Computed values

compound & space group & system & theory & remark & result & measured \\
\hline
In2S3 & R-3c & at 4 GPa & DFT-r2SCAN & - & lowest q = 0 optical phonon frequency ν$_{opt}$ (minus sign if imaginary) 66.71 cm^-1 & - \\
germanium & - & - & DFT-PBEsol & - & average κ$_L$ at 300 K 51.49 W/m·K; orientation-averaged phonon thermal conductivity at 300 K for isotopically pure material 57.17 W/m·K & thermal conductivity = 59 W/(m K) (300 K) \\
Bi$_2$CaMg$_2$ & P$\bar{3}$m1 & biaxially strained by -1.5% in the (0001) plane & PET-OMAD-S (machine-learned potential) & - & volume 28.9 Å³/atom & unstrained Bi2CaMg2 (P-3m1): volume = 29.76 Å³/atom (diffraction) \\
Ga$_2$Se$_2$SrTe$_2$ & Cccm & at the lattice parameters of BaGa$_2$Se$_2$Te$_2$ & DFT-PBEsol & doubtful & mean electronic dielectric constant ε$_∞$ 7.739; long-wavelength refractive index n$_∞$ averaged over polarisation directions 2.782 & - \\
BaCuZn & P$\bar{6}$m2 & at the lattice parameters of BaAuCu & DFT-PBEsol & - & density of states within about 0.2 eV of the Fermi energy 0.654 states/eV per atom; Fermi velocity averaged over the Fermi surface 5.441 10⁵ m/s; Drude ħω_p (rms average over x, y and z) 5.013 eV; Drude ħω_p (ab-plane component) 5.353 eV; directionally averaged resistivity–mean free path product 12.79 10⁻¹⁶ Ω m²; resistivity–mean free path product in the basal plane 11.78 10⁻¹⁶ Ω m² & - \\
MgRuZn & Imma & - & DFT-r2SCAN & - & density of states within about 0.2 eV of the Fermi energy 0.448 states/eV per atom; Drude ħω_p (rms average over x, y and z) 5.236 eV; directionally averaged resistivity–mean free path product 11.57 10⁻¹⁶ Ω m² & - \\
barium hexafluoronickelate(IV) & R$\bar{3}$m & - & MS-B86bl & - & volume 14.6 Å³/atom & - \\
LaSc$_2$Si$_3$ & P4/mmm & at the lattice parameters of LaSc$_2$Al$_3$ & DFT-r2SCAN & - & mean nearest-neighbour (NN) spacing 2.990 angstrom; d$_{avg}$ (Si site to first-shell neighbours) 3.198 angstrom & - \\
ScCu3Al2O6 & P-3m1 & - & DFT-r2SCAN & - & ΔH$_f$ -2.32 eV atom⁻¹ & - \\
beta-Ga2O3 & C2/m & - & HSE06+BSE & - & refractive index at 589 nm including excitonic effects 1.960 & refractive index = 1.84 (single crystal, at 980 nm, lower of two values) \\
GeHfTa & P4/nmm & - & DFT-r2SCAN & - & length of lattice vector a 3.831 angstrom; c 7.445 angstrom; ρ$_{calc}$ 13.13 g/cm^3; mean nearest-neighbour (NN) spacing 2.745 angstrom; avg. distance from Hf to its 5 NNs 2.798 angstrom & - \\
Au$_2$Pd$_3$Zr & Cmmm & biaxially strained by +1% in the (001) plane & DFT-PBEsol & - & lowest q = 0 optical phonon frequency ν$_{opt}$ (minus sign if imaginary) 81.12 cm^-1 & - \\
half-Heusler MgPtSn & - & - & WC & - & density of states within about 0.2 eV of the Fermi energy 0.431 states/eV per atom; Fermi velocity averaged over the Fermi surface 9.551 10⁵ m/s & - \\
AgIrLa$_2$ & P2$_1$/m & - & BEEF-vdW & - & volume 27.7 Å³/atom & - \\
Al$_2$GaP$_3$ & Imm2 & [100] axis strained uniaxially by -2% & PET-OMat-S+D3(BJ) (machine-learned potential) & - & average κ$_L$ at 300 K 41.11 W/m·K; orientation-averaged phonon thermal conductivity at 300 K for isotopically pure material 42.05 W/m·K & - \\
delta-Al$_3$Pd$_2$ & - & pressurized to 3 GPa & r2SCAN+SOC & - & volume 15.6 Å³/atom & - \\
Cd$_5$Y & F$\bar{4}$3m & - & DFT-HSE06 & - & calculated energy gap 0.00 eV & - \\
rubidium indium molybdate & P$\bar{3}$m1 & - & DFT-r2SCAN & - & volume 18.8 Å³/atom & volume = 18.62 Å³/atom (diffraction) \\
CaCo2SiGa & I4mm & - & DFT-PBEsol & - & elastic constant C$_{33}$ 151.0 GPa; elastic constant C$_{44}$ 64.78 GPa; ν (Hill average) 0.267; polycrystalline P-wave velocity 5.768 km/s; speed of sound (shear waves, polycrystal) 3.253 km/s; Debye temperature from elastic wave velocities 434.4 K & - \\
CLaSi$_2$V$_2$ & P4/mmm & - & r2SCAN+SOC & - & ΔH$_f$ -0.67 eV atom⁻¹ & - \\
FeIrSi$_8$ & Cmmm & - & DFT-PBEsol & - & density of states within about 0.2 eV of the Fermi energy 0.299 states/eV per atom; shear modulus (VRH average) 67.34 GPa; E$_{Hill}$ 176.9 GPa; ν (Hill average) 0.314; polycrystalline P-wave velocity 6.847 km/s; speed of sound (shear waves, polycrystal) 3.566 km/s & - \\
AlCoCuRu & I4/mmm & - & DFT (LDA) & doubtful: it includes the strain energy of another functional's geometry & mixing energy relative to CoRu$_2$Cu and CoAl$_2$Cu in the P4/mmm structure -53.86 meV/atom & - \\
Al$_6$O$_{12}$Te & R$\bar{3}$ & - & mBEEF & - & calculated energy gap 4.07 eV & - \\
Cd$_3$Nb & Pm$\bar{3}$m & - & SCAN & doubtful: it includes the strain energy of another functional's geometry & ΔH$_f$ 0.10 eV atom⁻¹ & - \\